Simulation summary

Compound  Space group  Case  Theory  Remark  Result  measured
2H delafossite AlCuO$_2$  -  -1.2% biaxial strain in the (11-20) plane  PBEsol  -  average volume per atom 9.7 Å3/atom  unstrained AlCuO2 (P63/mmc): volume 9.99 Å³/atom (diffraction)
TbCuP2  I-4m2  -  HSE06  -  theoretical band-gap energy 0.00 eV  -
NbFr$_2$SeCl$_5$  I4mm, #107  -  r2SCAN  -  average volume per atom 33.6 Å3/atom  -
L12 Ir$_3$Zr  Pm-3m, #221  -  PBEsol  without LO-TO splitting  ω$_{max}$(Γ) 213 cm⁻¹  -
Zn$_2$TaMg  Fm-3m, #225  -  HSE06  -  average DOS within approximately ±0.2 eV of the Fermi level 0.727 states/eV per atom; mean carrier speed at the Fermi energy 3.900 10⁵ m/s; Voigt–Reuss–Hill shear modulus 25.40 GPa; VRH-averaged elastic modulus E 70.41 GPa; C11 108.9 GPa; C12 99.77 GPa  -
Heusler SnCo$_2$Sc  -  at 5 GPa  PBEsol  -  average volume per atom 13.9 Å3/atom  SnCo2Sc (Fm-3m) at ambient pressure: volume 14.81 Å³/atom (diffraction)
Sr$_3$Na$_3$P$_2$Sb  P-62m, #189  -  DD-RSH-CAM  -  theoretical band-gap energy 1.56 eV  -
gamma-CuTi  P4/nmm, #129  +1.5% biaxial strain in the (110) plane  PBEsol  without LO-TO splitting  ω$_{max}$(Γ) 302 cm⁻¹  -
ZnMgNaBO$_3$Br$_2$  R3, #146  -  HSE06  -  enthalpy of formation -2.09 eV/atom  -
SrNb2O6  Pbam  -  HSE06  -  average volume per atom 13.3 Å3/atom  SrNb2O6 (P21/c): volume 13.18 Å³/atom (diffraction)
wurtz-stannite GaCd$_2$AgSe$_4$  Pmn2$_1$, #31  -  HSE06  -  theoretical band-gap energy 1.49 eV  band gap 1.7 eV (293 K, optical absorption edge)
V$_3$C$_2$  R-3c, #167  -  HSE06  -  bulk modulus K 294 GPa  -
ZnAgSr  P4/nmm, #129  -  PET-MAD-S 1.6 (machine-learned potential)  -  bulk modulus K 35 GPa  -
ordered In$_{0.4}$Ga$_{0.6}$P$_{0.4}$As$_{0.6}$  R3m, #160  -  PBEsol  -  bulk modulus K 67 GPa  -
MoTa$_7$  Cmmm, #65  -2.4% biaxial strain in the (010) plane  PET-OMat-S (machine-learned potential)  without LO-TO splitting  ω$_{max}$(Γ) 199 cm⁻¹  -
AlSCl  P3m1, #156  +1.5% uniaxial strain along [1-100], other dimensions held  r2SCAN+D3(BJ)  -  theoretical band-gap energy 4.16 eV  -
BiBa$_4$As$_3$O$_{10}$  P1, #1  -  PBEsol  -  average electron effective mass 1.20 mₑ  -
ordered Mg$_{0.25}$Cd$_{0.25}$Zn$_{0.5}$Te  P-42m, #111  -  r2SCAN  -  low-frequency dielectric constant 9.8  -
ordered Mg$_{0.2}$Hg$_{0.8}$Se$_{0.8}$Te$_{0.2}$  I-4m2, #119  +3.6% biaxial strain in the (001) plane  vdW-DF2  without LO-TO splitting  ω$_{max}$(Γ) 231 cm⁻¹  -
CdHf$_2$C  R3m, #160  -  HSE06  -  average volume per atom 17.8 Å3/atom  -
ordered Sn$_{0.5}$Ge$_{0.5}$O$_2$  I-4m2, #119  -1% biaxial strain in the (001) plane  AM05  -  theoretical min. direct gap 2.026 eV  -
ordered In$_{0.6}$Ga$_{0.4}$P$_{0.4}$As$_{0.6}$  R3m, #160  -  HSE06  -  theoretical band-gap energy 0.68 eV  -
AuLa$_2$LiO$_2$Se$_2$  P-4m2, #115  +2.4% biaxial strain in the (001) plane, other dimensions held  MACE-MPA-0 (machine-learned potential)  -  strain energy per atom 12.02 meV atom⁻¹; mean in-plane stress σ$_∥$ (positive = tensile) 3.919 GPa  -
Cd$_5$CaP$_4$  P-3m1, #164  -  MS1  -  average volume per atom 22.1 Å3/atom  -